Calculated properties

When Al2 O1 Ti6 (#225) is calculated with SevenNet-0 (machine-learned potential), the softest optical mode frequency at q = 0 (negative if unstable) is 49.78 cm-1.
We ran HSE06 on Cs1 I2 K1 O6 (#6) (+1.5% (001) biaxial strain) and found that its longest K bond length in the first coordination shell is 3.708 angstrom and its εzz (z normal to the (001) plane) is -0.867 %.
We ran AM05 on BaSnCuSe3 (P21/m) and found that its electronic DOS in a window of about ±0.4 eV centered on the Fermi energy is 0.453 states/eV per atom.
We ran TM on 2H-ZnS (input structure: wurtzite (B4)) and found that its volume is 19.4 Å^3/atom. In the lab, ZnS (P63mc) shows a volume of 19.81 Å³/atom (diffraction).
When Sr2Ca2SiGe (Imma) (+3% biaxial strain in the (001) plane) is calculated with PBEsol, the directional harmonic mean hole mass ⟨1/mh*⟩⁻¹ is 0.388 m_0, the elastic strain energy is 7.344 meV/atom and the average of the two in-plane principal stresses (tension taken as positive) is 1.243 GPa.
When HfRe2S3Se2Te (Cm) (-1.6% biaxial strain in the (001) plane) is calculated with r2SCAN+rVV10, the directional harmonic mean hole mass ⟨1/mh*⟩⁻¹ is 1.506 m_0, the elastic strain energy is 7.010 meV/atom and the average of the two in-plane principal stresses (tension taken as positive) is -3.389 GPa.
When Cu3 V1 (#194) (using the VPd3 cell parameters) is calculated with PBEsol, the S-wave velocity of the polycrystalline material is 2.167 km s⁻¹ and the Debye temperature ΘD from the average sound velocity is 297.5 K.
We ran PBEsol on Co1 O3 Pt1 (#65) and found that its electronic DOS in a window of about ±0.2 eV centered on the Fermi energy is 0.506 states/eV per atom, its spin polarization near the Fermi level is -71.28 % and its maximum local spin moment is 2.388 μB.
When monoclinic CdSiO3 (-2% strain applied along the [010] axis) is calculated with HSEsol, the calculated energy gap is 4.30 eV. Experiment gives unstrained CdSiO3 (P21/c) a band gap of 5.1 eV (powder, 10 K, synchrotron UV-VUV luminescence excitation edge).
When InScGe2O7 (C2/m) (C2 order with 67% unlike pairs) is calculated with PBEsol, the volume is 12.6 Å^3/atom.
When Cu2 Hg1 Si1 Te4 (#31) is calculated with HSE06, the calculated lowest direct band-gap energy E_dir is 0.946 eV.
We ran r2SCAN+D3(BJ)-ATM on SrInAlS4 (P4/nbm) (on the lattice of SrGaAlS4) and found that its electron band mass is 0.31 m_0.